Simulation summary

We ran DFT (PBE) on Sr2ZrRuO6 in #123 (P4mm before relaxation) and found that its ΔEf is -2.48 eV per atom.
When CdMnTi2O6 in #148 (R-3 configuration, 100% heteroatomic pairs) is calculated with SevenNet-l3i5 (machine-learned potential), the S-wave velocity of the polycrystalline material is 3.090 km/s and the θD^el is 455.3 K.
When tetragonal SrC2 in I4/mmm (+2% uniaxial strain along [001]) is calculated with DFT (PBE), the a is 4.106 Å, the lattice parameter c is 6.942 Å, the calculated density is 3.168 g cm⁻³, the mean NN distance is 1.789 Å, the d_min(C–first shell) is 1.264 Å and the distance from carbon to the furthest atom in its first coordination sphere is 1.264 Å. In experiments on unstrained SrC2 (C11, CaC2 type, I4/mmm), a = 4.1, c = 6.68 Å. In experiments on unstrained SrC2 (I4/mmm), the density is 3.26 g/cm³ (X-ray density).
We ran PBE+D3 on In5P4As in #82 (under 2 GPa pressure) and found that its atomic volume is 26.0 Å³/atom.
We ran DFT (PBEsol) on PbAlS2F in #123 (+4.5% [001]/[100] shear strain) and found that its mean NN distance is 2.303 Å, its d_min(Al–first shell) is 1.876 Å and its distance from aluminum to the furthest atom in its first coordination sphere is 1.876 Å.
When Mo3ReS8 in #25 ([100] axis strained by +3%, remaining dimensions unchanged) is calculated with GFN1-xTB (tight binding) (remark: doubtful: it relaxed to a cell whose proportions differ from the given one's by over 8%), the DOS within ~0.4 eV of EF is 0.226 states/eV per atom, the strain energy is 6.551 meV atom⁻¹ and the uniaxial stress σ (positive in tension) is 3.800 GPa.
When a free-standing 2D crystal of PbS (lead monosulfide) (same cell size and shape as PbSe) is calculated with DFT (PBEsol), the EA is 3.22 eV.
We ran PET-OMAD-S (machine-learned potential) on Ag2Cu2SeTe in #99 and found that its C44 is 0.67 GPa, its Poisson's ratio νH in the Hill approximation is 0.455, its longitudinal sound velocity vl (polycrystalline) is 3.147 km/s, its S-wave velocity of the polycrystalline material is 0.901 km/s and its θD^el is 116.5 K.
We ran PET-OMat-S (machine-learned potential) on HfMnZn in #40 and found that its compression modulus is 133 GPa.
When ScVPSb in #186 (under 10 GPa pressure) is calculated with PW91, the atomic volume is 17.3 Å³/atom.
When ScInN2 in #166 ([0001] axis strained by -4.5%, remaining dimensions unchanged) is calculated with HSE03, the computed electronic band gap is 3.03 eV.
When 4H-zinc monosulfide is calculated with Stillinger-Weber (force field), the total-energy difference E − E_R3m is -0.01 meV atom⁻¹.
When Cu3Au-type PdCu3 ((001) plane strained biaxially by +2%) is calculated with DFT (r2SCAN), the softest optical mode frequency at q = 0 (negative if unstable) is 143.3 cm^-1.
We ran revPBE on hexagonal titanium diboride (-3% equibiaxial strain in (11-20), other strain components zero) and found that its DOS within ~0.2 eV of EF is 0.112 states/eV per atom.
We ran WC on 2H-gallium monophosphide and found that its computed minimum direct band gap is 1.295 eV. Experiment gives GaP (P63mc) a band gap of 2.19 eV (nanostructure, film, 10 K, photoluminescence excitation).
We ran LAK on HfAuTeSe in #160 (under 8 GPa pressure) and found that its DOS within ~0.2 eV of EF is 0.527 states/eV per atom and its ⟨vF⟩ is 5.532 10⁵ m/s.